Computed values

| crystal | space group | system | theory | result | expt. |
|---|---|---|---|---|---|
| ScVO4 | No. 15 | Ag_V defect, 1 in 4 | hybrid DFT (HSE06) | c 10.55 Å; mean dopant-site bond length (CN = 4) 1.944 Å; relative change in volume per atom 0.670 % | - |
| FeNiCu2 | No. 99 | (110) surface plane, 5.3 Å film | DFT-PBEsol | electronic DOS in a window of about ±0.2 eV centered on the Fermi energy 0.753 states/eV per atom; degree of spin polarisation around EF -45.39 %; maximum atom-resolved spin moment 2.889 μB | - |
| chalcopyrite AgAlS2 | - | - | r2SCAN50 | computed largest eigenvalue gap in the neighborhood of the Fermi level 5.976 eV; computed highest occupied to lowest unoccupied eigenvalue gap 5.976 eV | band gap 3.13 eV (single crystal, room-temperature gap) |
| Ti4Rh2Pt2CuAg3Al4 | No. 121 | - | hybrid DFT (HSE06) | atomic volume 15.0 A^3/atom | - |